DFT results

trigonal AlAsIn₂Sb₂ (space group P3m1), under 6 GPa pressure by PBEsol (remark: without LO-TO splitting) -> highest zone-center phonon frequency 379 cm-1
CoPtSi4 (space group I41/amd) by MACE-MPA-0 (machine-learned potential) (remark: without LO-TO splitting) -> highest zone-center phonon frequency 365 cm-1
tetragonal O₁₂SeW₃ (space group P4) by PET-OMat-S (machine-learned potential) (remark: without LO-TO splitting) -> highest zone-center phonon frequency 1030 cm-1
hexagonal copper scandium oxide (CuScO₂) (space group P6₃/mmc), with the lattice vectors of CuGaO₂ by PBEsol (remark: without LO-TO splitting) -> highest zone-center phonon frequency 819 cm-1
cubic Ag₂Br₆Se (space group Fm3̄m) by SevenNet-0 (machine-learned potential) (remark: without LO-TO splitting) -> highest zone-center phonon frequency 170 cm-1
cubic lithium iodide (LiI) (space group Fm3̄m) by LDA (remark: without LO-TO splitting) -> highest zone-center phonon frequency 171 cm-1; vs expt.: LiI (Fm-3m): highest zone-centre phonon = 144 cm⁻¹ (film, far-infrared transmission)
trigonal lead cadmium selenide (PbCdSe₂) (space group P3m1) by PET-OMAD-S (machine-learned potential) (remark: without LO-TO splitting) -> highest zone-center phonon frequency 177 cm-1
rhombohedral lead mercury iodide (PbHgI₄) (space group R3̄m) by PBE+D3(BJ) (remark: without LO-TO splitting) -> highest zone-center phonon frequency 128 cm-1
rhombohedral lunar caustic (AgNO₃) (space group R3̄c) by PBE (remark: without LO-TO splitting) -> highest zone-center phonon frequency 1278 cm-1
L10 CoNi, under 15 GPa pressure by SevenNet-0 (machine-learned potential) (remark: without LO-TO splitting) -> highest zone-center phonon frequency 332 cm-1
Al3As2Sb (space group P3m1), -0.5% biaxial strain in the (0001) plane by r2SCAN (remark: without LO-TO splitting) -> highest zone-center phonon frequency 382 cm-1
hexagonal diamond elemental silicon (space group P6₃/mmc) by PET-OMAD-S (machine-learned potential) (remark: without LO-TO splitting) -> highest zone-center phonon frequency 500 cm-1; vs expt.: highest zone-centre phonon = 516 cm⁻¹ (4-layer polytype, powder, Raman at room temperature)
tetragonal magnesium aluminum silicide (MgAlSi) (space group P4/nmm) by PBEsol (remark: without LO-TO splitting) -> highest zone-center phonon frequency 358 cm-1
zinc-blende hafnium(IV) carbide, +2.4% axial strain along [111] at fixed cross-section by SevenNet-l3i5+D3(BJ) (machine-learned potential) (remark: without LO-TO splitting) -> highest zone-center phonon frequency 466 cm-1
cubic AsIn₄N₃ (space group P4̄3m), under uniaxial strain of +0.75% in the [111] direction by PBE (remark: without LO-TO splitting) -> highest zone-center phonon frequency 446 cm-1
cubic palladium nickel silicide (PdNiSi) (space group F4̄3m) by PBEsol (remark: without LO-TO splitting) -> highest zone-center phonon frequency 294 cm-1